First-principles data

compound; symmetry; system; expt.; theory; result
magnesium hexafluorostannate; R-3; -; -; the RPA on the volume (on PBEsol's orbitals); RPA atomic volume 13.30 Å^3/atom
LiTl2AlF6; Fm-3m; -; -; r²SCAN; V/N 13.5 Å^3/atom
TlSb4F13; I-4; -; -; r2SCAN+rVV10; "ρ_calc 5.44 g/cm^3; ΔE vs. competing phases -17 meV atom⁻¹; cohesion energy 3.87 eV atom⁻¹"
VTcO4; Pc; -; -; r2SCAN+U; "maximum local moment m_max 1.48 μ_B; Js 0.00 T; energy change from FM to the most stable non-FM ordering -55.9 meV per magnetic atom"
HgPd(CN)2; I4/mmm; -; -; LDA; V/N 15.2 Å^3/atom
Fe(OH)2F; C2221; -; -; r²SCAN; magnetization M 0.00 Bohr magnetons per atom
SiOCl2; P-1; -; -; r2SCAN+D4; V/N 22.9 Å^3/atom
MgBe2TeO6; R-3; -; -; r²SCAN; heat of formation -2.20 eV atom⁻¹
LaIr4Pb; F-43m; -; -; r²SCAN; heat of formation -0.27 eV atom⁻¹
Rb2SiBrF5; P4/nmm; -; -; r2SCAN+rVV10; ΔE vs. competing phases 30 meV atom⁻¹
Sr3Co2O8; R-3m; -; -; r²SCAN; magnetization M 0.00 Bohr magnetons per atom
Hf2BTe; P63/mmc; -; -; PBE; "ρ_calc 10.93 g/cm^3; ΔE vs. competing phases -7 meV atom⁻¹; cohesion energy 6.13 eV atom⁻¹; total DOS at the Fermi energy 0.51 per eV per atom"
Co2Be; I4/mcm; u: 7.4, double counting: fixed, kelvin: 600; -; PBEsol+DMFT at 600 K with U = 7.4 eV and a fixed double counting; magnetic-ion PDOS normalized to the total DOS at the poorer DMFT gap edge (0 when the gap is absent or determined by a wide band) 0.0 %
TlHg2Br5; P21/m; -; -; r2SCAN+rVV10; V/N 31.6 Å^3/atom
EuBrCl; Pnma; -; -; r2SCAN+rVV10; "ρ_calc 5.65 g/cm^3; ΔE vs. competing phases -29 meV atom⁻¹; cohesion energy 4.35 eV atom⁻¹"
KScHfO4; Pmma; -; -; r²SCAN; heat of formation -3.34 eV atom⁻¹
Th2N2S; P-3m1; -; -; PBE; magnetization M 0.00 Bohr magnetons per atom
Ta4Co2N; Fd-3m; -; -; r²SCAN; V/N 13.8 Å^3/atom
RbLuS2; P63/mmc; -; -; r2SCAN+rVV10; heat of formation -2.13 eV atom⁻¹
Y2TiWO8; I-4; -; -; r2SCANh; "theoretical smallest direct gap 4.49 eV; ρ_calc 6.17 g/cm^3; ΔE vs. competing phases 1 meV atom⁻¹"
BaAg2Se2; P-3m1; -; -; HSEsol; heat of formation -1.05 eV atom⁻¹
Na3BeCl5; Fm-3m; -; -; HSE06; theoretical smallest direct gap 5.71 eV
TiNbAlB6; P-6m2; no spin; -; r²SCAN; "shear modulus μ 217 GPa; modulus of elasticity 507 GPa"
LaY3O6; R-3m; -; -; r²SCAN; "ρ_calc 5.41 g/cm^3; cohesion energy 6.72 eV atom⁻¹"
GeSi2O6; I-42m; -; -; PBE; V/N 19.5 Å^3/atom
KCo2Te2; Cmmm; -; -; r2SCAN+rVV10; heat of formation -0.36 eV atom⁻¹
U3Ni4Ge4; Immm; -; -; r²SCAN; heat of formation -0.49 eV atom⁻¹
RbAlSe2; C2/c; -; -; HSEsol; V/N 29.2 Å^3/atom
SrZnO2; Pnma; -; SrZnO2 (Pnma): band gap 3.95 eV (nanostructure, optical absorption edge); HSE06; theoretical electronic band gap 3.85 eV
α-sodium ferrite; R-3m; -; -; HSE06; "band gap narrowing due to parallel spin alignment (HSE06) 0.11 eV; HSE06 energy gap of the FM spin configuration 2.78 eV"
yttrium diselenide; P4/nmm; -; -; PBE; "shear modulus μ 35 GPa; modulus of elasticity 91 GPa"
Ta3MoSe2; P4mm; -; -; r2SCAN+rVV10; heat of formation -0.41 eV atom⁻¹